DFT results

At the HSE06 level, PtNi4Al5 (P4/mmm) shows a calculated band gap of 0.0 eV.
According to r2SCAN, rhombohedral titanium tungsten boride (Ti₂WB₆) (No. 166) has a density of states within about 0.2 eV of the Fermi energy of 0.252 states/eV per atom.
At the PBEsol level, CaYPd4In2 (P-6m2) (remark: without LO-TO splitting) shows an ω_max(Γ) of 210 cm⁻¹.
According to r2SCANh, alpha-V2O5 (Pmmn) (+1.5% biaxial strain in the (100) plane) has a calculated min. direct gap of 3.438 eV. Experiment gives unstrained V2O5 (Pmmn) a smallest direct gap of 2.3 eV (powder, diffuse reflectance).
According to r2SCAN, rhombohedral B₄PAs₂Sb (No. 160) (biaxial ε∥ = -0.5%, (11-20) plane) has a lowest Γ-point phonon frequency excluding acoustic modes (imaginary reported as negative) of 94.45 cm⁻¹.
At the PBEsol level, CaSc3 (P-6m2) shows a bulk modulus B of 41 GPa.
At the PBEsol level, KLaSe2 (P63/mmc) shows an ε(0) of 13.
According to PBEsol, rhombohedral strontium palladium chloride (SrPdCl₆) (No. 166) has an elastic tensor component C44 of 14.95 GPa.
At the HSE06 level, monoclinic indium selenide (In₃Se₂) (No. 12) shows a density of states within about 0.4 eV of the Fermi energy of 0.194 states/eV per atom.
At the r2SCAN level, orthorhombic rubidium silver oxide (RbAgO₂) (No. 63) shows a unit-cell edge length a of 4.585 Å, a b-axis lattice constant of 12.43 Å, a unit cell dimension c of 5.942 Å, a crystal density of 4.419 g/cm3, a nearest-neighbor distance averaged over all atoms of 2.201 Å and a mean nearest-neighbour (NN) distance of rubidium for a coordination number of 6 of 2.907 Å.
At the SevenNet-0 (machine-learned potential) level, tetragonal Mn₄RhAu₃ intermetallic (No. 139) (remark: not the ground state) shows an elastic tensor component C44 of 48.60 GPa, a polycrystalline Poisson's ratio ν (Hill average) of 0.431, a longitudinal wave velocity of the polycrystalline aggregate of 3.546 km/s, an isotropic aggregate VS of 1.233 km/s and a Debye temperature derived from elastic moduli of 165.2 K.
According to vdW-DF3-opt1, orthorhombic molybdenum diphosphide (No. 36) has a calculated band gap of 0.0 eV. When it is measured, the band gap is 0 eV (orthorhombic Cmc21, metallic, no gap).
At the CHGNet 0.3.0 (machine-learned potential) level, trigonal magnesium europium arsenide (Mg₂EuAs₂) (No. 164) (biaxial ε∥ = -0.5%, (0001) plane) shows an E(ε) − E(0) of 0.302 meV/atom and an average in-plane normal stress (+ tensile, − compressive) of -0.379 GPa.
At the vdW-DF2 level, BaB2SnO6 (R-3) shows a volume of 14 Å^3/atom.
At the PBEsol level, cubic Sr₄Zn intermetallic (No. 221) (with the lattice vectors of Sr₄Ag) shows a bulk resistivity at room temperature of 96 μΩ-cm.
At the r2SCAN level, cubic ScIr₂Ga intermetallic (No. 225) (biaxial ε∥ = +1%, (110) plane) shows a density of states within about 0.2 eV of the Fermi energy of 0.105 states/eV per atom, an E(ε) − E(0) of 3.454 meV/atom and an average in-plane normal stress (+ tensile, − compressive) of 3.636 GPa.
According to HSE12s+SOC, tetragonal BaCaAu₂ intermetallic (No. 123) has a volume of 28 Å^3/atom.
At the r2SCAN level, tetragonal yttrium ruthenium phosphide (YRu₂P₂) (No. 139) (strained +1.12% in shear between [100] and [001]) shows a nearest-neighbor distance averaged over all atoms of 2.484 Å, a minimum first-shell distance around P of 2.335 Å and a maximum first-shell bond length around phosphorus of 2.414 Å.
At the rSCAN level, cubic CsO₄I (No. 216) shows a calculated band gap of 3.4 eV.
According to vdW-DF2, trigonal Na₂ThBr₃Cl₃ (No. 157) has a calculated band gap of 3.7 eV.
At the r2SCAN-L level, tetragonal VCu intermetallic (No. 129) (16 GPa) shows a volume of 12 Å^3/atom.
According to r2SCAN, K2TlInCl8 (I-4) (at 1 GPa) has a volumetric change of -5.646 %.
At the LDA level, NbFeNiIn (Imm2) shows a magnetic moment of 0.4 Bohr magnetons per atom.
At the r2SCAN level, TiNbMo4 (F-43m) shows a crystal density of 8.570 g/cm3, a nearest-neighbor distance averaged over all atoms of 2.769 Å, a unit-cell edge length a of 7.408 Å and an average of the 6 shortest interatomic distances from the Mo site of 2.619 Å.